DFT results

HSE06@PBE gives ordered Al$_{0.25}$Ga$_{0.75}$Te$_{0.375}$Se$_{0.375}$S$_{0.25}$ (Pm) (at 1.5 GPa) a theoretical VBM–CBM gap of 1.4 eV.
LDA predicts that ordered GaSe$_{0.75}$S$_{0.25}$ (P3m1) (+3.6% shear strain between [11-20] and [0001]) has a hole effective mass m$_h$* harmonically averaged over directions of 0.262 mₑ.
MACE-MPA-0 (machine-learned potential) gives AuCuSnBi (P3m1) a c$_{44}$ of 22.11 GPa, a Voigt-Reuss-Hill Poisson ratio ν$_{VRH}$ of 0.382, an aggregate compressional wave velocity V$_P$ of 2.939 km s⁻¹, a transverse elastic wave velocity in the polycrystal of 1.283 km s⁻¹ and a Debye temperature from elastic constants of 152.0 K.
GGA-PBEsol gives FeNiB2 (Amm2) (+1% biaxial strain in the (001) plane) a theoretical VBM–CBM gap of 0.0 eV.
r²SCAN+SOC predicts that HfSi$_3$C$_4$ (P3m1) (remark: doubtful: it includes the strain energy of another functional's geometry) has a formation energy from the elements of -0.2 eV/atom.
Experiment gives unstrained CuGaTe2 (I-42d) a band gap of 1.2 eV. GGA-PBE predicts that chalcopyrite copper gallium telluride (+0.75% uniaxial strain along [001]) has a theoretical direct band gap of 0.204 eV.
GGA-PBE predicts that LiCu$_2$ (P$\bar{3}$m1) (remark: without LO-TO splitting) has a highest-frequency Γ mode without LO–TO splitting of 392 cm⁻¹.
LDA predicts that InGaPSb (Pmm2) has a lowest optical phonon frequency at Γ (imaginary shown as negative) of 48.00 cm⁻¹.
PBE+U predicts that LiAgFeO$_2$ (C2/c) has a volume of 15 Å^3/atom.
In experiments on Co (Fm-3m), the Young's modulus is 199.7 GPa (β (fcc), 298 K) and the C11 is 225 GPa (298 K). In experiments on Co (hcp (A3), P63/mmc), the shear modulus is 79.92 GPa. r²SCAN gives cobalt (Fm$\bar{3}$m) a DOS within ~0.2 eV of E$_F$ of 0.645 states/eV per atom, an average band velocity magnitude at E$_F$ of 5.416 10⁵ m/s, a spin polarization near E$_F$ of -61.01 %, a Voigt–Reuss–Hill shear modulus of 110.2 GPa, a Young's modulus (Voigt–Reuss–Hill average) of 282.2 GPa and a c$_{11}$ of 290.5 GPa.
GGA-PBE gives YFeGe3 (Cmmm) a highest spin magnetic moment among all atomic sites of 0.000 Bohr magnetons.
GGA-PBEsol predicts that HfPdSi$_2$ (Pmc2$_1$) has a theoretical density of 8.939 g/cm^3, a ⟨d$_{NN}$⟩ of 2.502 Å, a unit-cell parameter a of 3.661 Å, a lattice constant b of 4.925 Å, a lattice parameter c of 7.028 Å and an average Hf-site bond length (7 nearest neighbors) of 2.690 Å.
PET-MAD-S 1.6+D3(BJ) (machine-learned potential) gives ordered Mg$_{0.5}$Zn$_{0.5}$S$_{0.5}$Se$_{0.5}$ (P3m1) a formation energy from the elements of -1.2 eV/atom.
GGA-PBEsol gives CdZn2SSe2 (P3m1) (at 0.5 GPa) a volume of 23 Å^3/atom.
GFN1-xTB (tight binding) gives ordered Mo$_{0.75}$W$_{0.25}$S$_2$ (Pmm2) (+0.8% biaxial strain in the (010) plane) (remark: doubtful: it relaxed to a cell whose proportions differ from the given one's by over 8%) an effective mass of electrons of 0.81 mₑ.
HSE06@PBE predicts that ordered Mg$_{0.5}$Zn$_{0.5}$Te (Cm) has a theoretical VBM–CBM gap of 2.4 eV.